Computed values

With OFR2, we obtain for a Bi-for-Te substitution (BiTe) in beryllium telluride in P4_2/mnm (1 out of 16) a substitution energy of 2.34 eV.
With HSE06, we obtain for the (11-20) surface of YScAu2Ga2 in P-3m1 (8.8 Å film) a density of states within about 0.2 eV of the Fermi level of 0.361 states/eV per atom.
Calculations on a (11-20) slab of NSnTi2 in P6_3/mmc (7.8 Å thick layer) with LDA (remark: doubtful: it includes the strain energy of another functional's geometry) yield a surface energy of 1.88 J/m².
Calculations on a Ni-for-Rh substitution (NiRh) (12-fold site) in LaRh9Sc2 in C2/m (1 out of 27) with WC yield a density of states within about 0.4 eV of the Fermi level of 1.014 states/eV per atom.
Calculations on AgRhSr4 in C2/c with HSE06 (remark: doubtful: it includes the strain energy of another functional's geometry) yield an energy of formation of -0.23 eV per atom.
Calculations on Pb substituting for In (site 2 of 2) in Sc3In2AlN6 in Amm2 (25% Pb) with PBEsol (remark: doubtful) yield a net spin moment of the cell of 0.333 μB and a largest spin moment on one atom of 0.056 μB.
With PET-OMat-S (machine-learned potential), we obtain for BaCu2Ni in R-3m a shear modulus (Hill average) of 19.58 GPa, a Young's modulus (Hill average) of 52.37 GPa, an elastic constant C11 of 119.2 GPa, an elastic constant C12 of 47.83 GPa, an elastic constant C13 of 23.06 GPa and an elastic constant C33 of 76.32 GPa.
With HSE06, we obtain for Ga substituting for Ge in BaPd3Ge in Imma (1 in 6) a density of states within about 0.4 eV of the Fermi level of 0.325 states/eV per atom.
Calculations on Bi2Ca3Pd4 in C2/m with PBEsol yield an energy of formation of -0.65 eV per atom.
Calculations on a (100) slab of GaSeZr in P4/nmm (7.3 Å thick layer) with PBEsol (remark: doubtful) yield a density of states within about 0.2 eV of the Fermi level of 0.509 states/eV per atom.
Calculations on NaInSi2O6 in C2/c with PBEsol yield a volume of 11.7 Å³ per atom. When it is measured, the volume is 11.59 Å³/atom (diffraction).
With r²SCAN, we obtain for the (101) surface of Ta2Mo5 in I4/mmm (9.4 Å film) a work function of 3.67 eV.
With r2SCAN+SOC, we obtain for RuScTa2 in Immm (remark: doubtful: it includes the strain energy of another functional's geometry) an energy of formation of -0.28 eV per atom.
Calculations on Co4Ga3Ta in I4/mmm with r2SCAN+rVV10 yield a volume of 12.2 Å³ per atom.
With PET-OMAD-S (machine-learned potential), we obtain for a rubidium-on-potassium substitution in KBS<sub>2</sub> in R-3c (1 of 6 replaced) a substitution energy of 0.01 eV.
With PBEsol, we obtain for tungsten dioxide in Fm-3m a volume of 9.7 Å³ per atom. Experiment gives WO2 (P21/c) a volume of 11.09 Å³/atom (diffraction).
With SevenNet-l3i5+D3(BJ) (machine-learned potential), we obtain for F2O3Sr4 in C2/m a lowest optical phonon at the zone centre (negative if imaginary) of 80.50 cm⁻¹.
Calculations on Cr2Ga in I4/mmm with r²SCAN yield a density of states within about 0.4 eV of the Fermi level of 0.721 states/eV per atom.
With r2SCAN+SOC, we obtain for a Na-for-W substitution (NaW) in beta-tungsten diphosphide (1 out of 12) (remark: doubtful: it includes the strain energy of another functional's geometry) a substitution energy of 2.76 eV.
With PBEsol, we obtain for a Ge-for-P substitution (GeP) (site 3 of 10) in BaP10Si7 in P1 (1 out of 20) a substitution energy of 1.36 eV.
With HISS+SOC, we obtain for the (010) surface of MgCdSe2 in Cm (4.3 Å film) a computed band gap of 3.68 eV.
With PBEsol, we obtain for a (10-10) slab of AlCo3Sc2 in P6_3/mmc (4.3 Å thick layer) a mean distance to the nearest neighbour of 2.376 Å, a distance between the film's outermost nuclei of 3.163 Å and a shortest distance between two atoms of 2.202 Å.
With PBEsol, we obtain for GeO7SiY2 in P4_3 an energy of formation of -2.99 eV per atom.
With PBEsol, we obtain for Ruddlesden-Popper Al2O7Sm2Sr an elastic constant C13 of 125.4 GPa, an elastic constant C33 of 284.8 GPa, an elastic constant C44 of 103.4 GPa, a largest spin moment on one atom of 4.953 μB and a Poisson's ratio (Hill average) of 0.261. Experiment gives Al2O7Sm2Sr (I4/mmm) a Poisson's ratio of 0.223 (polycrystal, sound velocity).